Calculated properties

| Formula | Symmetry | Functional | Mean atomic volume [Å^3/atom] | experiment |
|---|---|---|---|---|
| magnesium oxide (MgO) | P63/m | DFT (LDA) | 13.8 | MgO (Fm-3m): volume 9.35 Å³/atom (300 K, diffraction) |